Calculated properties

crystal  space group  measured  theory  volume [Å³/atom]
LiScSe2  I-42d  -  r2SCAN meta-GGA  26
B20 AuBe  -  volume 12.71 Å³/atom (diffraction)  DFT (PBE)  13
BiAl2AsO6  P-3  -  r2SCAN+rVV10  13
LiCaCu2P2  P-3m1  -  r2SCAN meta-GGA  15
ordered Rb1.5K1.5Se2Cl  P-62m  -  HSEsol  36
Li6Rh2ZnGe  Amm2  -  DFT (PBE)  15
RbAuBr2  I4/mcm  -  r2SCAN meta-GGA  35
RbCu2Br3  Cmcm  -  r2SCAN meta-GGA  28